{"formula": "tetragonal Sr4ZnS5 (strontium zinc sulfide)", "sg": "No. 139", "xc": "DFT-PBEsol", "electron effective mass [m_0]": 0.33}
{"formula": "hexagonal CuS (copper sulfide)", "sg": "No. 186", "case": "(0001) in-plane biaxial strain of -2.4%", "xc": "PET-OMat-S (machine-learned potential)", "cell volume per atom [Å^3/atom]": 17, "experiment": "unstrained CuS (P63/mmc): volume = 17.01 Å³/atom (diffraction)"}
{"formula": "CsRbLi2Zn2O4", "sg": "C222", "case": "+1% uniaxial strain along [001]", "xc": "r²SCAN+D3(BJ)-ATM", "wavenumber of the lowest-lying optical phonon at the Brillouin zone centre (negative if imaginary) [cm⁻¹]": 52.06, "mean clamped-ion dielectric constant": 3.426, "n_∞ (orientational average)": 1.851}
{"formula": "orthorhombic B2NP", "sg": "No. 31", "xc": "DFT (r2SCAN)", "hole effective mass m_h* harmonically averaged over directions [m_0]": 0.349}